Formula & Symmetry & System & measured & Theory & Remark & Result \\
\hline
Ca₂N (dicalcium nitride) & R3̄m & - & - & r2SCAN meta-GGA & - & formation energy -0.91 eV per atom \\
SnSSe & - & 2D sheet & - & DFT (PBE) & - & electron affinity χ 5.26 eV \\
NiBr₂ (nickel bromide) & R3̄m & - & - & rev-vdW-DF2 & doubtful & electron band mass 0.81 m_0 \\
ordered MgS₀.₅Se₀.₅ & P4̄m2 & under uniaxial strain of -1% in the [110] direction & - & PBE0@PBE & - & calculated direct gap E_g,dir 4.474 eV \\
ordered Mg₀.₅Cd₀.₅Se & Aem2 & - & - & DFT (PBEsol) & - & calculated band gap E_g 1.41 eV \\
B2NP & Cm & - & - & PET-OMat-S (machine-learned potential) & - & Hill shear modulus 145.0 GPa; E_VRH 341.5 GPa; maximum phonon frequency at Γ (simulation cell) 986.2 cm-1; relative energy vs. R3m ordering -8.774 meV atom⁻¹ \\
InGa5P3As3 & P3m1 & at 3 GPa & - & DFT (PBE) & - & electron band mass 0.06 m_0 \\
HfGe2SiO8 & Cmmm & - & - & DFT (PBEsol) & - & a 6.223 angstrom; unit cell dimension b 6.394 angstrom; c 5.880 angstrom; density ρ 6.811 g/cm3; avg. NN distance r_NN 1.864 angstrom; shortest center-to-vertex distance in the Hf coordination polyhedron 2.036 angstrom \\
rock-salt tin telluride & - & +2.25% biaxial strain in (0001), no Poisson relaxation & unstrained SnTe (rock-salt, Fm-3m): band gap = 0.3 eV (0 K, direct) & DFT (PBEsol) & - & calculated band gap E_g 0.00 eV \\
lithium zinc vanadium oxide Li₂ZnV₂O₇ & P4̄2₁m & - & - & PBE+U & - & net magnetic moment μ 0.00 μB per atom \\
SnGeSi₂O₈ & P3 & at 2 GPa & - & r2SCAN meta-GGA & - & electron band mass 0.57 m_0 \\
In₂MnGeTe₅ & P3m1 & - & - & rev-vdW-DF2 & - & net magnetic moment μ 0.47 μB per atom \\
InBN₂ & R3m & at 8 GPa & - & DFT (PBE) & - & ΔV/V_0 -4.553 % \\
aluminum tantalum niobium oxide Al₂TaNbO₈ & Cm & (001)-plane biaxial strain: -2% & - & DFT (PBE) & doubtful & electron band mass 3.07 m_0 \\
RbAuC₂N₂ & R3̄ & - & RbAuC2N2 (C2/c): volume = 22.07 Å³/atom (diffraction) & SevenNet-0 (machine-learned potential) & - & V/N 27.6 Å³/atom \\
PSeS & C2/m & - & - & PBE+D3(BJ) & - & d_avg (P site to first-shell neighbours) 2.725 angstrom \\
ZnNiSi₂O₆ & C2/c & - & - & DFT (PBE) & - & mean distance between the zinc site and the 8 closest atoms 2.496 angstrom \\
chromium zirconium titanium nitride Cr₂ZrTiN₄ & Pmm2 & - & - & MACE-MPA-0 (machine-learned potential) & - & incompressibility 210 GPa \\
lead iron cobalt oxide Pb₂FeCoO₆ & Fm3̄m & at 4 GPa & - & DFT-LDA & - & a 7.459 angstrom; density ρ 10.01 g/cm3; avg. NN distance r_NN 2.019 angstrom; shortest center-to-vertex distance in the O coordination polyhedron 1.864 angstrom; maximum first-shell bond length around oxygen 1.866 angstrom; ΔV/V_0 -1.986 % \\
titanium platinum selenide TiPtSe₄ & P2/m & constrained to the NbPtSe₄ lattice & - & GFN1-xTB (tight binding) & - & electronic density of states near the Fermi level (within about 0.2 eV) 0.711 states/eV per atom \\
BN (boron nitride) & P6₃/mmc & (0001)-plane biaxial strain: +0.5% & - & rVV10 & - & electron band mass 0.55 m_0 \\
Pt3Zn3AlIn & Amm2 & - & - & PW91 & doubtful: it includes the strain energy of another functional's geometry & formation energy -0.48 eV per atom \\
calcium aluminum hafnium oxide CaAl₂HfO₆ & R32 & at 12 GPa & - & MACE-MPA-0 (machine-learned potential) & - & V/N 9.5 Å³/atom \\
MoSi2-type FeAl₂ & - & - & - & DFT (PBE) & - & elastic tensor component C44 166.9 GPa; polycrystalline Poisson's ratio ν (Hill average) 0.197; polycrystalline P-wave velocity 7.902 km s⁻¹; polycrystalline shear wave velocity 4.855 km s⁻¹; Debye temperature Θ_D from the average sound velocity 682.2 K \\
L12 NbIr₃ & - & - & - & DFT (PBE) & - & electronic density of states near the Fermi level (within about 0.2 eV) 0.399 states/eV per atom; average v_F 5.945 10⁵ m/s; Hill shear modulus 205.8 GPa; E_VRH 507.1 GPa; elastic tensor component C11 524.1 GPa; elastic tensor component C12 210.3 GPa \\
osmium iron boride OsFe₃B₄ & Pm & (001)-plane biaxial strain: +1% & - & DFT (PBE) & - & maximum first-shell bond length around osmium 2.269 angstrom; strain perpendicular to the (001) plane -1.120 % \\
magnesium hafnium zirconium oxide Mg₂HfZrO₆ & Fm3̄m & - & - & HSEsol & - & calculated band gap E_g 2.06 eV \\
WTe2 & Pmn21 & +1% uniaxial strain along [010] & - & vdW-DF-C09 & - & electronic density of states near the Fermi level (within about 0.4 eV) 0.287 states/eV per atom \\
WGeSi & I4mm & +0.5% biaxial strain in the (001) plane & - & DFT (PBE) & - & a 3.302 angstrom; c 8.065 angstrom; density ρ 10.75 g/cm3; avg. NN distance r_NN 2.647 angstrom; shortest center-to-vertex distance in the W coordination polyhedron 2.661 angstrom; maximum first-shell bond length around tungsten 2.756 angstrom \\
sodium lithium tantalum oxide NaLiTa₂O₄ & P3̄m1 & - & - & DFT (PBE) & - & formation energy -2.30 eV per atom \\
ordered Ge₀.₆₂₅Si₀.₃₇₅ & R3m & +3% biaxial strain in (0001), no Poisson relaxation & - & GFN1-xTB (tight binding) & doubtful: the gap is so narrow that the bands may be crossed or inverted & calculated direct gap E_g,dir 0.135 eV \\
Dy₆Fe₆As₁₂P₅ & I4̄3m & - & - & DFT (PBE) & - & a 10.34 angstrom \\